Computed values

Formula; Symmetry; Functional; V/N [Å3/atom]; experiment
rock salt indium nitride; Fm-3m, no. 225; r²SCAN; 12.7; InN (P63mc): volume = 15.39 Å³/atom (diffraction)
triclinic In2CdSeS3; P1, no. 1; r²SCAN; 27.0; -
trigonal magnesium germanium nitride; P3m1, no. 156; GGA-PBEsol; 12.0; -
α-tungsten monoboride; I4_1/amd, no. 141; GGA-PBEsol; 10.3; volume = 10.27 Å³/atom (diffraction)
trigonal Ge4CSi3; P3m1, no. 156; rev-vdW-DF2; 19.5; -
orthorhombic nickel monosilicide; Pnma, no. 62; PET-OMat-S (machine-learned potential); 12.1; volume = 12.15 Å³/atom (diffraction)
orthorhombic SnSi7; Cmm2, no. 35; GFN1-xTB (tight binding); 24.3; -
rhombohedral ZnAlScO4; R3m, no. 160; GGA-PBE; 11.1; -
LaNi2Ge2; I4/mmm; PET-OMat-S (machine-learned potential); 17.5; -
rhombohedral Cd5S4Se; R3m, no. 160; GGA-PBE; 26.8; -
magnesium oxide; -; GGA-PBEsol; 9.4; volume = 9.34 Å³/atom (300 K, diffraction)
monoclinic Co4W4B2AsP; Pm, no. 6; GGA-PBEsol; 11.3; -
Ta2ZnSi; Pmmm; AM05; 15.2; -
Ga6P2As3Sb; Cm; r²SCAN; 22.8; -
monoclinic Hf5CPN3; Cm, no. 8; PET-OMat-S (machine-learned potential); 13.1; -
monoclinic MoW2S3Se3; Cm, no. 8; MACE-MPA-0+D3(BJ) (machine-learned potential); 19.0; -